tetragonal intermetallic NiCuIn₄ (space group P4/mmm, no. 123), keeping the NiAgIn₄ lattice | r2SCAN meta-GGA | basal-plane resistivity due to electron-phonon scattering at 300 K: 7.064 micro-ohm cm | phonon-limited resistivity along the c axis at 300 K: 8.493 micro-ohm cm | EPC constant λ: 0.350 | electron mean free path at 300 K: 14.51 nm
tetragonal intermetallic TaRh₂Ru (space group P4/mmm, no. 123), keeping the TaRh₂Ni lattice | r2SCAN meta-GGA | basal-plane resistivity due to electron-phonon scattering at 300 K: 10.09 micro-ohm cm | phonon-limited resistivity along the c axis at 300 K: 8.662 micro-ohm cm | EPC constant λ: 0.382 | electron mean free path at 300 K: 9.294 nm
SrNiSnGe2 (space group I4mm) | r2SCAN meta-GGA | basal-plane resistivity due to electron-phonon scattering at 300 K: 15.80 micro-ohm cm | phonon-limited resistivity along the c axis at 300 K: 26.95 micro-ohm cm | EPC constant λ: 0.405 | electron mean free path at 300 K: 8.564 nm
C15 Co₂Zr, under uniaxial strain of +1.6% in the [001] direction, other dimensions fixed | r2SCAN meta-GGA | basal-plane resistivity due to electron-phonon scattering at 300 K: 49.87 micro-ohm cm | phonon-limited resistivity along the c axis at 300 K: 48.67 micro-ohm cm | EPC constant λ: 0.587 | electron mean free path at 300 K: 1.913 nm
trigonal intermetallic RhCuAl₄ (space group P3m1, no. 156) | r2SCAN meta-GGA | basal-plane resistivity due to electron-phonon scattering at 300 K: 7.624 micro-ohm cm | phonon-limited resistivity along the c axis at 300 K: 6.806 micro-ohm cm | EPC constant λ: 0.321 | electron mean free path at 300 K: 15.12 nm
tetragonal hafnium tungsten boride (Hf₂WB₂) (space group P4/mbm, no. 127), keeping the Ta₂WB₂ lattice | GGA-PBEsol | basal-plane resistivity due to electron-phonon scattering at 300 K: 15.53 micro-ohm cm | phonon-limited resistivity along the c axis at 300 K: 6.925 micro-ohm cm | EPC constant λ: 0.310 | electron mean free path at 300 K: 10.31 nm
WC-type molybdenum phosphide | GGA-PBEsol | basal-plane resistivity due to electron-phonon scattering at 300 K: 11.42 micro-ohm cm | phonon-limited resistivity along the c axis at 300 K: 8.339 micro-ohm cm | EPC constant λ: 0.268 | electron mean free path at 300 K: 11.23 nm
rhombohedral NSeTiZr (space group R3m, no. 160) | r2SCAN meta-GGA | basal-plane resistivity due to electron-phonon scattering at 300 K: 36.79 micro-ohm cm | phonon-limited resistivity along the c axis at 300 K: 43.27 micro-ohm cm | EPC constant λ: 0.664 | electron mean free path at 300 K: 3.412 nm
Pt2CuIn (space group I4/mmm) | r2SCAN meta-GGA | basal-plane resistivity due to electron-phonon scattering at 300 K: 4.466 micro-ohm cm | phonon-limited resistivity along the c axis at 300 K: 2.661 micro-ohm cm | EPC constant λ: 0.154 | electron mean free path at 300 K: 30.64 nm
tetragonal intermetallic WRuAl (space group I4mm, no. 107) | r2SCAN meta-GGA | basal-plane resistivity due to electron-phonon scattering at 300 K: 14.41 micro-ohm cm | phonon-limited resistivity along the c axis at 300 K: 16.68 micro-ohm cm | EPC constant λ: 0.385 | electron mean free path at 300 K: 10.74 nm
hexagonal intermetallic CaNiCu₄ (space group P6̄m2, no. 187) | r2SCAN meta-GGA | basal-plane resistivity due to electron-phonon scattering at 300 K: 7.473 micro-ohm cm | phonon-limited resistivity along the c axis at 300 K: 6.928 micro-ohm cm | EPC constant λ: 0.154 | electron mean free path at 300 K: 19.92 nm
MgScZr2N (space group P4/mmm) | r2SCAN meta-GGA | basal-plane resistivity due to electron-phonon scattering at 300 K: 27.43 micro-ohm cm | phonon-limited resistivity along the c axis at 300 K: 20.46 micro-ohm cm | EPC constant λ: 0.291 | electron mean free path at 300 K: 7.314 nm
hexagonal titanium nitride (Ti₃N) (space group P6₃22, no. 182) | r2SCAN meta-GGA (remark: doubtful) | basal-plane resistivity due to electron-phonon scattering at 300 K: 158.5 micro-ohm cm | phonon-limited resistivity along the c axis at 300 K: 47.66 micro-ohm cm | EPC constant λ: 0.255 | electron mean free path at 300 K: 4.552 nm
hexagonal calcium zinc germanide (CaZnGe) (space group P6₃/mmc, no. 194) | GGA-PBEsol (remark: doubtful) | basal-plane resistivity due to electron-phonon scattering at 300 K: 49.87 micro-ohm cm | phonon-limited resistivity along the c axis at 300 K: 213.3 micro-ohm cm | EPC constant λ: 0.218 | electron mean free path at 300 K: 21.49 nm
hexagonal hafnium molybdenum silicide (HfMoSi) (space group P6̄2m, no. 189), keeping the TaMoSi lattice | r2SCAN meta-GGA | basal-plane resistivity due to electron-phonon scattering at 300 K: 130.4 micro-ohm cm | phonon-limited resistivity along the c axis at 300 K: 42.17 micro-ohm cm | EPC constant λ: 0.716 | electron mean free path at 300 K: 2.070 nm
tetragonal intermetallic Y₄HfRu (space group P4/mmm, no. 123), keeping the Sc₄HfRu lattice | GGA-PBEsol | basal-plane resistivity due to electron-phonon scattering at 300 K: 43.69 micro-ohm cm | phonon-limited resistivity along the c axis at 300 K: 72.08 micro-ohm cm | EPC constant λ: 0.921 | electron mean free path at 300 K: 2.498 nm
trigonal intermetallic Mg₃AuCu₂ (space group P3̄m1, no. 164) | r2SCAN meta-GGA | basal-plane resistivity due to electron-phonon scattering at 300 K: 5.368 micro-ohm cm | phonon-limited resistivity along the c axis at 300 K: 5.372 micro-ohm cm | EPC constant λ: 0.308 | electron mean free path at 300 K: 18.63 nm
tetragonal palladium indium germanide (Pd₅InGe) (space group P4/mmm, no. 123) | r2SCAN meta-GGA | basal-plane resistivity due to electron-phonon scattering at 300 K: 7.714 micro-ohm cm | phonon-limited resistivity along the c axis at 300 K: 6.822 micro-ohm cm | EPC constant λ: 0.172 | electron mean free path at 300 K: 20.71 nm
Nb2GaC MAX phase (space group P63/mmc) | r2SCAN meta-GGA | basal-plane resistivity due to electron-phonon scattering at 300 K: 18.68 micro-ohm cm | phonon-limited resistivity along the c axis at 300 K: 52.81 micro-ohm cm | EPC constant λ: 0.427 | electron mean free path at 300 K: 5.964 nm
tetragonal lanthanum zirconium arsenide (LaZrAs) (space group P4/nmm, no. 129) | r2SCAN meta-GGA | basal-plane resistivity due to electron-phonon scattering at 300 K: 43.20 micro-ohm cm | phonon-limited resistivity along the c axis at 300 K: 94.92 micro-ohm cm | EPC constant λ: 0.279 | electron mean free path at 300 K: 5.677 nm
tetragonal B₂C₂Lu (space group I4/mcm, no. 140) | r2SCAN meta-GGA | basal-plane resistivity due to electron-phonon scattering at 300 K: 16.03 micro-ohm cm | phonon-limited resistivity along the c axis at 300 K: 18.56 micro-ohm cm | EPC constant λ: 0.600 | electron mean free path at 300 K: 8.741 nm
Mo (space group Im-3m), -1.5% uniaxial strain along [001] | r2SCAN meta-GGA | basal-plane resistivity due to electron-phonon scattering at 300 K: 5.313 micro-ohm cm | phonon-limited resistivity along the c axis at 300 K: 5.225 micro-ohm cm | EPC constant λ: 0.420 | electron mean free path at 300 K: 13.34 nm; vs expt.: unstrained Mo (Im-3m): resistivity 5 μΩ cm, electron–phonon coupling constant 0.41 (by McMillan's formula, inverted McMillan formula from Tc and the Debye temperature); unstrained Mo (bcc, Im-3m): resistivity 5.2 μΩ cm (273 K)
tetragonal intermetallic Hf₂VPt (space group P4/mmm, no. 123) | r2SCAN meta-GGA | basal-plane resistivity due to electron-phonon scattering at 300 K: 29.75 micro-ohm cm | phonon-limited resistivity along the c axis at 300 K: 50.46 micro-ohm cm | EPC constant λ: 0.781 | electron mean free path at 300 K: 2.831 nm
tetragonal intermetallic BaSrPt (space group I4mm, no. 107) | r2SCAN meta-GGA | basal-plane resistivity due to electron-phonon scattering at 300 K: 68.99 micro-ohm cm | phonon-limited resistivity along the c axis at 300 K: 42.62 micro-ohm cm | EPC constant λ: 0.373 | electron mean free path at 300 K: 9.287 nm
rhombohedral intermetallic SrMgCu₂ (space group R3m, no. 160), keeping the SrMgZn₂ lattice | GGA-PBEsol | basal-plane resistivity due to electron-phonon scattering at 300 K: 10.04 micro-ohm cm | phonon-limited resistivity along the c axis at 300 K: 23.22 micro-ohm cm | EPC constant λ: 0.303 | electron mean free path at 300 K: 11.93 nm
AlNi2In (space group P63/mmc) | r2SCAN meta-GGA | basal-plane resistivity due to electron-phonon scattering at 300 K: 5.728 micro-ohm cm | phonon-limited resistivity along the c axis at 300 K: 7.243 micro-ohm cm | EPC constant λ: 0.188 | electron mean free path at 300 K: 16.25 nm
tetragonal intermetallic NbV₂Au₃ (space group P4/mmm, no. 123), keeping the NbV₂Rh₃ lattice | GGA-PBEsol | basal-plane resistivity due to electron-phonon scattering at 300 K: 14.45 micro-ohm cm | phonon-limited resistivity along the c axis at 300 K: 24.42 micro-ohm cm | EPC constant λ: 0.506 | electron mean free path at 300 K: 5.092 nm
tetragonal intermetallic RhNi₂Al₃ (space group P4/mmm, no. 123) | r2SCAN meta-GGA | basal-plane resistivity due to electron-phonon scattering at 300 K: 8.300 micro-ohm cm | phonon-limited resistivity along the c axis at 300 K: 8.650 micro-ohm cm | EPC constant λ: 0.263 | electron mean free path at 300 K: 17.90 nm
tetragonal tantalum titanium nitride (Ta₃Ti₃N₄) (space group P4mm, no. 99) | r2SCAN meta-GGA | basal-plane resistivity due to electron-phonon scattering at 300 K: 34.76 micro-ohm cm | phonon-limited resistivity along the c axis at 300 K: 314.6 micro-ohm cm | EPC constant λ: 0.663 | electron mean free path at 300 K: 2.645 nm
hexagonal intermetallic Y₃IrZn₂Al₃ (space group P6̄2m, no. 189) | r2SCAN meta-GGA | basal-plane resistivity due to electron-phonon scattering at 300 K: 65.24 micro-ohm cm | phonon-limited resistivity along the c axis at 300 K: 43.93 micro-ohm cm | EPC constant λ: 0.681 | electron mean free path at 300 K: 2.936 nm
tetragonal zirconium titanium silicide (ZrTiSi) (space group I4/mmm, no. 139) | r2SCAN meta-GGA | basal-plane resistivity due to electron-phonon scattering at 300 K: 38.07 micro-ohm cm | phonon-limited resistivity along the c axis at 300 K: 40.36 micro-ohm cm | EPC constant λ: 0.547 | electron mean free path at 300 K: 3.324 nm
tetragonal PSiTa₂ (space group P4mm, no. 99), keeping the W₂SiP lattice | GGA-PBEsol | basal-plane resistivity due to electron-phonon scattering at 300 K: 14.78 micro-ohm cm | phonon-limited resistivity along the c axis at 300 K: 43.29 micro-ohm cm | EPC constant λ: 0.411 | electron mean free path at 300 K: 6.619 nm